Th2Re3Tc [P63/mmc] / PBEsol / ω_ln: 10.6 meV / defect-free London length λ_L: 67 nm / ξ_clean: 149 nm / Fermi-surface variation of the superconducting energy gap Δ: 41 % / twice the first moment of the Eliashberg function α²F(ω): 108 meV²
AlH4K [I41/a] / r2SCAN+rVV10 / density: 1.33 g/cm³ / formation energy with respect to competing phases: -29 meV atom⁻¹ / cohesive energy per atom: 2.61 eV/atom; vs observed: AlH4K (phase not stated): density 1.28 g/cm³ (experimental density, tetragonal)
CoCuLi2O4 [P2/m] / derived from harmonic phonons (r2SCAN+U, with PBEsol+U's Born charges) / harmonic volumetric heat capacity at 298 K (r2SCAN+U): 3.69 MJ/(m³·K)
CsMoO3(IO3) [Pna21] / r2SCAN / calculated electronic band gap: 2.87 eV; vs observed: band gap 3.1 eV (approximate)
LiMg2N4Tc [Pnma] / r2SCAN with independent particles and HSE06's gap / high-frequency dielectric constant ε_∞ in the independent-particle approximation: 5.73 / constringence: 9.1 / polarization-dependent absorption edge shift: 0.03 eV / maximum theoretical power conversion efficiency (PCE) of a solar absorber layer 500 nm thick: 3.6 % / α(589 nm): 0.00 per μm
O3-NaO2Ti [R-3m] / r2SCAN, from the optical spectrum / ħω_p (Drude): 2.38 eV
hexagonal GaInO3 [P63/mmc] / r2SCAN, of the electrons alone / birefringence: 0.016 / index of refraction (n): 2.018
CdMgN2Ni6 [Fm-3m], temperature: 300 / PET-OMat, anharmonic (SCPH), on a structure that the potential relaxed and DFT didn't / static ω_min in the supercell (SCPH, ML potential, T = 300 K): 54 cm⁻¹ / lowest static phonon frequency among unit-cell-doubling modes at 300 K from SCPH using a machine-learning interatomic potential: 77 cm⁻¹ / lowest static optical phonon frequency at Γ, if that mode is polar (SCPH, ML potential, 300 K): 79 cm⁻¹ / anharmonicity measure σ^A at 300 K (SCPH, MLIP): 0.27 / vibrational contribution to the free energy at 300 K by SCPH with a machine-learned force field (MLFF): 4.0 meV atom⁻¹ / dynamical stabilization temperature (SCPH, machine-learned potential): 0.0 K
InLi4NaO4 [P2/m] / r2SCAN+rVV10 / net spin moment: 0.00 Bohr magnetons per atom
CsSe3Ta [Cmc21] / r2SCAN / E_form: -1.18 eV/atom
Bi3HgRh2 [Fmm2] / anisotropic Eliashberg theory in PBEsol / T_c (aniso. Eliashberg): 0.5 K
MgAl2Se2S2 [R-3m] / r2SCAN / ion-clamped dielectric constant (r²SCAN): 4.86
NaLiCrO4 [Cmcm] / r2SCAN / net spin moment: 0.00 Bohr magnetons per atom
Tb2Mg3Si3O12 [I41/acd] / r2SCAN / E_form: -3.31 eV/atom
Al2CaGa2 [I4/mmm] / r2SCAN / net spin moment: 0.00 Bohr magnetons per atom
H4NiRb2 [I4/mmm] / r2SCAN / density: 2.80 g/cm³ / formation energy with respect to competing phases: 4 meV atom⁻¹ / cohesive energy per atom: 2.45 eV/atom
BaF3I3Ra2 [P4/nmm] / r2SCAN / high-frequency dielectric constant ε_∞: 3.42 / wavenumber of the softest optical phonon: 21 cm⁻¹ / phonon ω_max: 292 cm⁻¹
AsGa3S3 [Pmn21] / r2SCAN / density: 4.00 g/cm³ / formation energy with respect to competing phases: 20 meV atom⁻¹ / cohesive energy per atom: 3.58 eV/atom
CuGaMg [P63/mmc] / PBEsol / V/N: 15.5 Å³ per atom
Sr2Sb [I4/mmm] / r2SCAN+rVV10 / V/N: 37.1 Å³ per atom; vs observed: volume 36.29 Å³/atom (diffraction)
AcI [Fm-3m] / r2SCAN / net spin moment: 0.00 Bohr magnetons per atom
CsS2Tm [P63/mmc] / the Hubbard-I limit (on PBEsol, with multiplets scaled to measurement) / f-ion valence in the Hubbard-I approximation: 3 / energy cost of promoting an electron from the occupied bands into the f states within Hubbard-I: 3.5 eV
CaRu2P2 [I4/mmm] / r2SCAN / highest Γ-point phonon frequency without LO–TO splitting: 381 cm⁻¹ / wavenumber of the softest optical phonon: 158 cm⁻¹ / RMS phonon frequency: 255 cm⁻¹
AsBeK [C2/m] / r2SCAN / density: 2.79 g/cm³ / formation energy with respect to competing phases: -103 meV atom⁻¹ / cohesive energy per atom: 3.06 eV/atom
PdTe2 [P-3m1] / rev-vdW-DF2 / density: 8.10 g/cm³ / formation energy with respect to competing phases: -46 meV atom⁻¹ / N(E_F): 0.50 per eV per atom; vs observed: density 8.33 g/cm³ (Cd(OH)2 (C6) type, single crystal, pycnometry)
Cl2IRb [R-3m] / r2SCAN+rVV10 / conduction-band effective mass: 1.18 m_0
In2STe2 [Cc] / r2SCAN+rVV10 / electron DOS mass: 0.18 m_0 / electron effective mass in the lightest direction: 0.18 m_0 / heaviest principal electron mass: 0.20 m_0 / splitting between the lowest and next conduction bands at the conduction band minimum: 0.19 eV / m*_DOS,h: 1.10 m_0 / hole effective mass in the lightest direction: 0.33 m_0
TiNb2O7 [Cm] / HSE06 / calculated electronic band gap: 3.72 eV
AlMoTi2 [Fm-3m] / PBEsol / V/N: 15.5 Å³ per atom
AuK2P [Cmcm] / HSE06 / calculated lowest direct bandgap: 1.49 eV
BeC2K2O6 [C2] / r2SCAN / density: 2.24 g/cm³ / formation energy with respect to competing phases: 5 meV atom⁻¹ / cohesive energy per atom: 5.44 eV/atom
BaHf2O6Sr [Cmcm] / r2SCAN / net spin moment: 0.00 Bohr magnetons per atom